When tetragonal NiCu (space group #129) is calculated with r²SCAN (remark: doubtful: it includes the strain energy of another functional's geometry), the ΔH_f is 0.0 eV/atom.
We ran LDA on Co2Au2In3Al3 (space group Pm) (-1.2% biaxial strain in the (001) plane) and found that its mean atomic volume is 17 Å³ per atom.
When rhombohedral CdSiN₂ (space group #160) (biaxially strained by +1% in the (0001) plane) is calculated with LDA, the ΔE vs. the undeformed cell is 1.500 meV per atom and the average of the two in-plane principal stresses (tension taken as positive) is 2.776 GPa.
We ran PBE on rhombohedral H₂TaNbO₆ (space group #146) and found that its ρ_calc is 6.706 g/cm3, its nearest-neighbor distance averaged over all atoms is 1.560 angstrom, its a is 4.687 angstrom, its lattice parameter c is 14.52 angstrom and its average H-site bond length (6 nearest neighbors) is 2.183 angstrom.
We ran r²SCAN+D4 on tetragonal InBP₂ (space group #115) (+4.5% (001) biaxial strain, out-of-plane dimension fixed) and found that its calculated direct band gap is 0.218 eV.
When B2 ScAl (space group #221) is calculated with PBEsol, the mean atomic volume is 19 Å³ per atom.
When corundum-type In₂O₃ (biaxially strained by +2% in the (0001) plane) is calculated with PBE+D3(BJ), the calculated E_g is 0.7 eV. Experimentally, unstrained In2O3 (corundum (α), R-3c) has an optical gap of 3.7 eV.
When Nb2W2SSe7 (space group P3m1) (at 8 GPa) is calculated with GFN1-xTB (tight binding), the D(E) averaged from about 0.4 eV below to about 0.4 eV above E_F is 0.563 states/eV per atom.
We ran r²SCAN+D3(BJ) on trigonal SiH (space group #164) and found that its a is 3.860 angstrom, its ρ_calc is 1.515 g/cm3, its nearest-neighbor distance averaged over all atoms is 1.488 angstrom, its shortest bond length from H to its first coordination sphere is 1.488 angstrom and its longest H–neighbour distance in the first coordination sphere is 1.488 angstrom. Experimentally, SiH (P-3m1) has a = 3.83, c = 5.4 Å (diffraction).
We ran MACE-MPA-0 (machine-learned potential) on orthorhombic HfSiO₄ (space group #69) (biaxially strained by -1.2% in the (100) plane) and found that its ΔE vs. the undeformed cell is 2.509 meV per atom and its average of the two in-plane principal stresses (tension taken as positive) is -1.386 GPa.
We ran PBEsol on hexagonal Ga₃V₃N₈ (space group #174) (biaxially strained by +2% in the (0001) plane) and found that its a is 8.300 angstrom, its lattice parameter c is 3.091 angstrom, its ρ_calc is 4.268 g/cm3, its nearest-neighbor distance averaged over all atoms is 1.803 angstrom, its shortest bond length from Ga to its first coordination sphere is 1.855 angstrom and its longest Ga–neighbour distance in the first coordination sphere is 2.019 angstrom.
We ran PET-MAD-S 1.6 (machine-learned potential) on a two-dimensional crystal of CuTe₂Cl (remark: without LO-TO splitting) and found that its maximum zone-center phonon frequency (no LO-TO splitting) is 238 cm-1.
When cubic HgSb₃ (space group #221) is calculated with PET-OMAD-S (machine-learned potential) (remark: doubtful: the cell is unstable against strain in DFT), the elastic stiffness coefficient c11 is 52.51 GPa, the elastic stiffness coefficient c12 is 61.42 GPa and the elastic stiffness coefficient c44 is -0.11 GPa.
When hexagonal WS₂ (space group #194) (cell parameters taken from WSe₂) is calculated with LDA, the B_0 is 28 GPa. When unstrained WS2 (P63/mmc) is measured, the bulk modulus is 61 GPa.
When cubic Cu (space group #225) is calculated with EAM (force field), the B_0 is 139 GPa. Experiment gives it a bulk modulus of 140 GPa (fcc).
We ran PBE on tetragonal HfSn₃O₈ (space group #115) (cell parameters taken from HfZr₃O₈) and found that its calculated direct band gap is 1.624 eV.
We ran LDA+U on rhombohedral BiScO₃ (space group #160) and found that its calculated E_g is 2.7 eV.
When rhombohedral Mg₅S₄Te (space group #160) is calculated with PET-MAD-S 1.6 (machine-learned potential), the frequency of the lowest Γ-point optical mode (negative values denote imaginary frequencies) is 39.57 cm-1.
When rhombohedral HgZnSn₂O₆ (space group #146) (biaxially strained by +2.4% in the (0001) plane) is calculated with PBEsol (remark: doubtful), the hole eff. mass (directional harmonic avg.) is 4.090 m_0.
We ran MACE-MPA-0 (machine-learned potential) on tetragonal Al₃Ge₂ (space group #127) and found that its frequency of the lowest Γ-point optical mode (negative values denote imaginary frequencies) is 34.00 cm-1.
We ran revTPSS on NbW3S7Se (space group P3m1) (remark: doubtful: it includes the strain energy of another functional's geometry) and found that its ΔH_f is -0.8 eV/atom.
When rhombohedral Sc₄InN₅ (space group #166) is calculated with r²SCAN, the mean atomic volume is 12 Å³ per atom.
When monoclinic RhSi (space group #14) (biaxially strained by -2.25% in the (001) plane) is calculated with PBE, the calculated E_g is 0.0 eV.
When rhombohedral YZn (space group #166) is calculated with PET-OMAD-S (machine-learned potential), the B_0 is 50 GPa. When YZn (Pm-3m) is measured, the bulk modulus is 62 GPa.
We ran LDA on HfTiGe2 (space group Cmmm) and found that its D(E) averaged from about 0.2 eV below to about 0.2 eV above E_F is 0.462 states/eV per atom.
When HfZr2TiO8 (space group Pmm2) is calculated with PBE, the mean atomic volume is 11 Å³ per atom.
When InGaSeTe (space group R3m) is calculated with r²SCAN+D3(BJ) (remark: doubtful: it includes the strain energy of another functional's geometry), the ΔH_f is -0.5 eV/atom.
When alpha-CsCl (space group Pm-3m) (+0.5% biaxial strain in the (001) plane) is calculated with PBE (remark: without LO-TO splitting), the maximum zone-center phonon frequency (no LO-TO splitting) is 73 cm-1. Experiment gives CsCl (Pm-3m) a highest zone-centre phonon of 101 cm⁻¹ (film, far-infrared transmission).
We ran rSCAN on hexagonal MoNbS₂Se₂ (space group #187) (remark: doubtful: it includes the strain energy of another functional's geometry) and found that its ΔH_f is -0.9 eV/atom.
When tetragonal Ba₃ZrHf₂O₉ (space group #123) (biaxially strained by +0.5% in the (001) plane) is calculated with PET-OMat-S (machine-learned potential), the ΔE vs. the undeformed cell is 0.784 meV per atom and the average of the two in-plane principal stresses (tension taken as positive) is 1.657 GPa.
We ran PBE on monoclinic Sn₃GeSi₂N₈ (space group #6) (biaxially strained by -2.25% in the (001) plane) and found that its ΔE vs. the undeformed cell is 10.79 meV per atom and its average of the two in-plane principal stresses (tension taken as positive) is -5.484 GPa.
When trigonal GaAl₂Sb₂As (space group #156) (biaxially strained by +1% in the (10-10) plane) is calculated with PBE, the ΔE vs. the undeformed cell is 1.592 meV per atom and the average of the two in-plane principal stresses (tension taken as positive) is 0.919 GPa.